Computed values

r2SCAN gives Sc₅Ni₄In in P4/mmm, tetragonal a reflectivity (450 nm) of 38 %, a reflectivity (550 nm) of 37 %, a reflectivity (633 nm) of 37 % and a reflectivity (650 nm) of 38 %.

r2SCAN gives LaAg6Al2 in P4/mmm a bulk modulus B of 87 GPa.

r2SCAN predicts that CaNi2Si in P63/mmc has an unscreened Drude ħω_p of 5.58 eV, a smallest eigenvalue of the unscreened plasma frequency tensor of 2.67 eV, a ħω of the lowest plasmon of 4.29 eV, an above-plasmon transparency window width of 0.00 eV, a −ε_1/ε_2 at 633 nm of 0.26 and a solar absorptivity of the opaque material of 40 %.

r2SCAN gives La2Ni3Zn5 in P-4m2 an interband contribution to ε_2 at 3 eV of 10 and an interband contribution to ε_2 at 5 eV of 6.0.

r2SCAN gives iron diboride in Pnma, orthorhombic a B/G of 1.28, a longitudinal sound velocity of 10.5 km s⁻¹, a sound velocity v_T (shear mode) of 6.49 km s⁻¹, an average sound speed v_avg of 7.16 km s⁻¹, a characteristic Debye temperature Θ of 1110 K and a minimum lattice thermal conductivity κ_min of 3.5 W m⁻¹ K⁻¹.

r²SCAN+rVV10 predicts that magnesium bismuthide in R3̄c, rhombohedral has a bulk modulus B of 36 GPa. In the lab, Mg3Bi2 (P-3m1) shows a bulk modulus of 38.4 GPa (resonant ultrasound spectroscopy).

r2SCAN gives YRhPtSi₂ in P4/nmm, tetragonal an optical dielectric constant (real part, 633 nm) of -0.32 and an imaginary part of the relative permittivity at 633 nm of 14.

r²SCAN+rVV10 predicts that TlSe-type In₀.₅Ga₀.₅Se in I4/mcm, tetragonal has a resistivity × MFP, worst axis of 912 ×10⁻¹⁶ Ω m².

r²SCAN+U predicts that manganese orthovanadate in I4̄, tetragonal has a density-of-states mass of conduction electrons of 12 mₑ, an effective conduction band density of states (300 K) of 1.1e+21 per cm³, an energy separation to the next conduction band of the same spin of 0.01 eV, an energy separation to the opposite-spin conduction band minimum of 0.11 eV, a hole effective mass of 4.3 mₑ and a m_h* (DOS) of 6.6 mₑ.

r²SCAN + spin-orbit coupling predicts that C₁₆H₁₈S₂ in P1̄, triclinic has a spin splitting of the valence band of 0.00 meV, an α (VB spin splitting) of 0.00 eV Å, a SOC-induced conduction-band spin splitting of 0.00 meV and a conduction-band spin-splitting coefficient α of 0.00 eV Å.

r²SCAN + spin-orbit coupling predicts that Mn₃Rh₄Si in I4/mmm, tetragonal has a magneto-crystalline anisotropy energy density K_MCA of 0.48 MJ/m³, a magnetocrystalline anisotropy (MCA) of 0.11 meV per magnetic atom, an anisotropy field of 0.85 T, a hardness parameter κ of 0.54, a theoretical (BH)_max of 409 kJ/m³ and a total spin magnetisation (μ₀M_spin) of 1.43 T.

r2SCAN gives CaMgZnIn in F4̄3m, cubic a L* (CIELAB colour) of 90, a color coordinate a* of -5, a b* of 16 and a CIELAB chroma of 17.